* CsCl-type CsI in Pm-3m, No. 221: r²SCAN+D4 longitudinal wave velocity v_l 2.29 km/s, transverse sound velocity 1.34 km/s, Debye temperature (Θ_D) 121 K; vs lab value: longitudinal speed of sound 2.225 km/s (CsCl type, 286 K, Hill average of single-crystal elastic constants, ultrasonic pulse), transverse speed of sound 1.276 km/s (CsCl type, 286 K, Hill average from single-crystal constants, ultrasonic pulse), Debye temperature 120 K (CsCl type, calorimetric)
* HfRh3 in Pm-3m: BLYP longitudinal wave velocity v_l 5.05 km/s, transverse sound velocity 2.76 km/s, Debye temperature (Θ_D) 360 K; vs lab value: Debye temperature 400 K (calorimetric, annealed 3 h at 1700 C)
* L21 Ni2ZrSn: LAK longitudinal wave velocity v_l 5.06 km/s, transverse sound velocity 2.44 km/s, Debye temperature (Θ_D) 318 K; vs lab value: Debye temperature 318 K (calorimetric, low-temperature specific heat)
* Cr2AlC MAX phase: rVV10 longitudinal wave velocity v_l 8.12 km/s, transverse sound velocity 4.96 km/s, Debye temperature (Θ_D) 727 K; vs lab value: longitudinal speed of sound 7550 m/s (211 MAX phase), transverse speed of sound 4770 m/s (211 MAX phase), Debye temperature 644 K (211 MAX phase, from elastic constants)
* hcp Ru in P63/mmc, No. 194: revPBE longitudinal wave velocity v_l 6.78 km/s, transverse sound velocity 3.97 km/s, Debye temperature (Θ_D) 544 K; vs lab value: longitudinal speed of sound 6530 m/s, or 6.53 km/s (hcp, 293 K), transverse speed of sound 3740 m/s (hcp), Debye temperature 580 K (A3)
* NiTa2O6 in P42/mnm: DFT-PBEsol longitudinal wave velocity v_l 6.11 km/s, transverse sound velocity 3.21 km/s, Debye temperature (Θ_D) 468 K
* LaTe3 in Cmcm, No. 63: MS2 longitudinal wave velocity v_l 2.93 km/s, transverse sound velocity 1.72 km/s, Debye temperature (Θ_D) 163 K; vs lab value: Debye temperature 180 K (from the low-temperature heat capacity, on a single crystal)
* LuNiSi3 in Cmmm, No. 65: optB86b-vdW longitudinal wave velocity v_l 6.01 km/s, transverse sound velocity 3.57 km/s, Debye temperature (Θ_D) 468 K
* LaIn3 in Pm-3m, No. 221: RPBE longitudinal wave velocity v_l 3.31 km/s, transverse sound velocity 1.85 km/s, Debye temperature (Θ_D) 201 K; vs lab value: Debye temperature 168.5 K (calorimetric, from lattice specific heat above 20 K)
* zinc-blende GaAs: DFT (LDA) longitudinal wave velocity v_l 4.98 km/s, transverse sound velocity 2.90 km/s, Debye temperature (Θ_D) 339 K; vs lab value: longitudinal speed of sound 5.12 km/s, transverse speed of sound 3.35 km/s (single crystal, 300 K, piezoelectrically active shear mode), Debye temperature 344 K (cubic)
* spinel CuV2S4: DFT-PBE longitudinal wave velocity v_l 5.81 km/s, transverse sound velocity 2.88 km/s, Debye temperature (Θ_D) 374 K
* half-Heusler ZrCoSb: BLYP longitudinal wave velocity v_l 5.23 km/s, transverse sound velocity 2.97 km/s, Debye temperature (Θ_D) 362 K; vs lab value: longitudinal speed of sound 5.545 km/s (polycrystal, 96% dense, ultrasonic pulse-echo), transverse speed of sound 3.12 km/s (give or take 0.22, at room temperature, by ultrasonic pulse-echo, on a polycrystal), Debye temperature 392 K (polycrystal, from elastic constants, from speeds of sound)
* berthierite (FeSb2S4): MS2 longitudinal wave velocity v_l 4.29 km/s, transverse sound velocity 2.62 km/s, Debye temperature (Θ_D) 314 K; vs lab value: Debye temperature 247 K (orthorhombic berthierite, ceramic, calorimetric, heat capacity below 6 K)
* diamond cubic Si in Fd-3m, No. 227: PBE+D3 longitudinal wave velocity v_l 8.68 km/s, transverse sound velocity 5.20 km/s, Debye temperature (Θ_D) 629 K; vs lab value: longitudinal speed of sound 8429 m/s, transverse speed of sound 5.35 km/s (298 K, isotropic average from elastic moduli), Debye temperature 640 K
* Mn5Si3-type Zr5Si3 in P63/mcm: r²SCAN+D3 longitudinal wave velocity v_l 6.63 km/s, transverse sound velocity 3.95 km/s, Debye temperature (Θ_D) 487 K; vs lab value: Debye temperature 434 K (calorimetric, low-temperature specific heat)
* Hf2InC MAX phase: rev-vdW-DF2 longitudinal wave velocity v_l 4.80 km/s, transverse sound velocity 2.89 km/s, Debye temperature (Θ_D) 366 K; vs lab value: Debye temperature 330 K (211 MAX phase, calorimetric)
* In4Se3 in Pnnm: rev-vdW-DF2 longitudinal wave velocity v_l 3.01 km/s, transverse sound velocity 1.68 km/s, Debye temperature (Θ_D) 180 K; vs lab value: longitudinal speed of sound 3.15 km/s (polycrystal, ultrasonic measurement), transverse speed of sound 1.81 km/s (polycrystal, ultrasonic measurement), Debye temperature 198 K (from elastic constants, ultrasonic pulse-echo)
* Ta in Im-3m, No. 229: BLYP longitudinal wave velocity v_l 3.96 km/s, transverse sound velocity 1.78 km/s, Debye temperature (Θ_D) 224 K; vs lab value: longitudinal speed of sound 4.158 km/s (cubic, 0 K), transverse speed of sound 2.09 km/s, Debye temperature 240 K (calorimetric, limit at 0 K)
* alpha-Ti in P63/mmc: rev-vdW-DF2 longitudinal wave velocity v_l 6.17 km/s, transverse sound velocity 3.15 km/s, Debye temperature (Θ_D) 409 K; vs lab value: longitudinal speed of sound 6070 m/s, or 6.07 km/s (298 K), transverse speed of sound 3.11 km/s (polycrystal, 293 K), Debye temperature 415 K (α, A3)
* LiCa3OsO6 in R-3c, No. 167: r²SCAN+D3 longitudinal wave velocity v_l 6.21 km/s, transverse sound velocity 3.51 km/s, Debye temperature (Θ_D) 508 K
* Ti3SiC2 in P63/mmc: optB88-vdW longitudinal wave velocity v_l 9.05 km/s, transverse sound velocity 5.54 km/s, Debye temperature (Θ_D) 793 K; vs lab value: longitudinal speed of sound 9100 m/s, or 9.1 km/s (312 MAX phase), transverse speed of sound 5570 m/s (312 MAX phase), Debye temperature 700 K
* monoclinic GaTe: DFT-PBE longitudinal wave velocity v_l 1.92 km/s, transverse sound velocity 1.14 km/s, Debye temperature (Θ_D) 76.0 K; vs lab value: Debye temperature 158 K (monoclinic)
* Ni3Sn-type Mg0.75Cd0.25: optB88-vdW longitudinal wave velocity v_l 4.26 km/s, transverse sound velocity 2.28 km/s, Debye temperature (Θ_D) 272 K; vs lab value: Debye temperature 290 K
* zinc-blende BP in F-43m: RPBE longitudinal wave velocity v_l 11.2 km/s, transverse sound velocity 7.39 km/s, Debye temperature (Θ_D) 1051 K; vs lab value: Debye temperature 985 K